First-principles data

Ga₂Se₂Te (I4₁md), (110) in-plane biaxial strain of -4.5%, no out-of-plane cell relaxation by DFT-HSE06 => theoretical band gap 2.34 eV
Ba₂ZnTe₂F₂ (P4̄m2), sheared by +3.38% between the [001] and [100] axes by DFT-PBEsol => theoretical smallest direct gap 1.510 eV
silver tantalum oxide AgTaO₃ (R3̄c) by DFT-HSE06 => theoretical band gap 3.19 eV
CaPdPtGe2 (I-4m2) by DFT-HSE06 (remark: doubtful: it includes the strain energy of another functional's geometry) => formation energy -0.81 eV per atom
BaAgGa6 (P4/mmm) by PET-OMat-S (machine-learned potential) => elastic constant C44 19.89 GPa, Poisson's ratio (Hill average) 0.317, longitudinal speed of sound in a polycrystal 3.449 km/s, transverse speed of sound in a polycrystal 1.787 km/s, elastic Debye temperature 212.5 K
Zr2Co (I4/mmm), on the lattice of Ti2Co by DFT-r2SCAN (remark: without LO-TO splitting) => highest zone-center phonon 296 cm⁻¹
Fe₂BiSbO₈ (Immm), uniaxial [100] strain of +2.4% by SevenNet-0 (machine-learned potential) => volume 12.2 Å³ per atom
In₂Al₃P₂Sb₃ (R3m), at 1 GPa by DFT-HSE06 => theoretical band gap 0.51 eV
Cu2HgSnS4 (I-42m), -1% uniaxial strain along [110] by PET-OMat-S (machine-learned potential) => volume 21.8 Å³ per atom
MgZrNi2 (Fm-3m) by DFT-PBEsol => volume 14.7 Å³ per atom
Mg₂AuSn intermetallic (P4/mmm) by r2SCAN+SOC => formation energy -0.36 eV per atom
Co2Fe3 (C2/m), -1.2% biaxial strain in the (001) plane by DFT-r2SCAN (remark: without LO-TO splitting) => highest zone-center phonon 315 cm⁻¹
lanthanum silver cadmium antimonide LaAgCdSb₂ (P3m1), at 4 GPa by DFT-r2SCAN (remark: without LO-TO splitting) => highest zone-center phonon 158 cm⁻¹
titanium molybdenum nitride Ti₃MoN₂ (Imma), constrained to the HfTi₃N₂ lattice by DFT-PBEsol => theoretical band gap 0.00 eV
Ba2Sr2Cu (P4/mmm) by rMS-RPBEl => volume 52.7 Å³ per atom
InGaSe3 (P21/m) by MVS => hole mass (harmonic mean over directions) 0.670 m_e
In4AsBi3 (P-43m) by DFT-r2SCAN => volume 35.8 Å³ per atom
zirconium tantalum nitride Zr₃TaN₄ (Pmm2) by DFT-PBEsol (remark: without LO-TO splitting) => highest zone-center phonon 662 cm⁻¹
barium tantalum oxide BaTa₂O₆ (P3̄1m) by DFT (LDA) => hole mass (harmonic mean over directions) 1.086 m_e
Cs₂Na₂Mg₄As₃P (I4mm), at 8 GPa by DFT-HSE06 => theoretical band gap 1.73 eV
Ge3TeSe8 (R-3m) by rVV10 => formation energy -0.04 eV per atom
YSc2In2N5 (Cm) by optB88-vdW (remark: doubtful: it includes the strain energy of another functional's geometry) => formation energy -1.17 eV per atom
zirconium magnesium silicide ZrMgSi (P6̄m2) by PET-OMAD-S (machine-learned potential) (remark: doubtful: it relaxed to a cell whose proportions differ from the given one's by over 8%) => elastic constant C44 70.78 GPa, Poisson's ratio (Hill average) 0.262, longitudinal speed of sound in a polycrystal 6.228 km/s, transverse speed of sound in a polycrystal 3.539 km/s, elastic Debye temperature 448.1 K
rock-salt InN (Fm-3m), +3% uniaxial strain along [110], other dimensions held by SevenNet-l3i5 (machine-learned potential) => lowest optical phonon at the zone centre (negative if imaginary) 200.3 cm⁻¹
ordered Hf₀.₅Ti₀.₅Mo (Fm3̄m) by DFT-r2SCAN (remark: doubtful) => phonon-limited resistivity at 300 K 33.9 μΩ cm
CaMn2As2 (P-3m1) by TM (remark: not the ground state) => magnetic moment 1.08 μB per atom
barium strontium iron oxide BaSrFe₂O₆ (Fm3̄m) by DFT-HSE06 => formation energy -2.00 eV per atom
Li2CdGeSe2Te2 (Fmm2) by DFT-HSE06 (remark: doubtful: it includes the strain energy of another functional's geometry) => formation energy -0.73 eV per atom
ordered BeS₀.₂Te₀.₈ (R3m), ε_biax = +1% in the (101̄0) plane by DFT-r2SCAN => volume 21.3 Å³ per atom
PdRh3 (P4/mmm) by DFT-r2SCAN => phonon-limited resistivity at 300 K 8.9 μΩ cm
L12 CoPt₃, sheared by +1.2% between the [110] and [001] axes by DFT-r2SCAN => magnetic moment 0.77 μB per atom; vs expt.: unstrained Co0.25Pt0.75 (Pm-3m): saturation moment per atom = 0.61 μB
YScAlN3 (P3m1), -2% uniaxial strain along [0001] by LAK => volume 11.5 Å³ per atom